* CuAuIn₄ (#123): PBEsol bulk elastic modulus 72 GPa
* Zr₃Ti₃Ga₂P (#189): PET-OMat-S (machine-learned potential) bulk elastic modulus 120 GPa
* TiPdAu (#107): PBEsol bulk elastic modulus 186 GPa
* MoPt₃Zn₂ (#123): HSE06 bulk elastic modulus 216 GPa
* NaGaSi (#194): PBEsol bulk elastic modulus 39 GPa
* GaIn3N3As (P3m1): PET-OMAD-S (machine-learned potential) bulk elastic modulus 100 GPa
* VMoSb₄ (#8): PET-OMAD-S (machine-learned potential) bulk elastic modulus 107 GPa
* Ag₂ScAlO₄ (#164), 1/1 superlattice: PBEsol bulk elastic modulus 149 GPa
* scheelite-type BaMoO₄ (#88): PET-OMAD-S (machine-learned potential) bulk elastic modulus 60 GPa; vs observed: bulk modulus 56 GPa (scheelite, high-pressure synchrotron powder X-ray diffraction)
* NaAlSe₂O₈ (#12): SevenNet-0 (machine-learned potential) bulk elastic modulus 34 GPa
* YCuMo₂O₈ (#2): MACE-MPA-0 (machine-learned potential) bulk elastic modulus 78 GPa
* Cs2KMoBrF5 (I4mm): PBEsol bulk elastic modulus 20 GPa
* CaMg2NSb (P4/mmm): PET-OMat-S+D3(BJ) (machine-learned potential) bulk elastic modulus 76 GPa
* Ti₄C₂SSe (#187): MACE-MPA-0 (machine-learned potential) bulk elastic modulus 169 GPa
* MgAg₂GeS₄ (#121): LDA bulk elastic modulus 70 GPa
* Pb₇S₅Se₂ (#166): PET-OMAD-S (machine-learned potential) bulk elastic modulus 52 GPa
* BeZn2CdTe4 (P-42m): PBEsol bulk elastic modulus 50 GPa
* BaAg₂SiTe₄ (#23): PBEsol bulk elastic modulus 31 GPa
* GaSc₃Se₃Te₃ (#6): rVV10 bulk elastic modulus 30 GPa
* Mg₃CdZn₄Se₈ (#156): PBEsol bulk elastic modulus 55 GPa
* Y₂Ga₃N₅ (#44): r²SCAN bulk elastic modulus 147 GPa
* Ti8Mo2CoNi (I4/mmm): EAM (force field) bulk elastic modulus 134 GPa
* Mg2Y2ZnAu3 (I4mm): PBEsol bulk elastic modulus 79 GPa
* Ti₃GaN (#127): r²SCAN bulk elastic modulus 175 GPa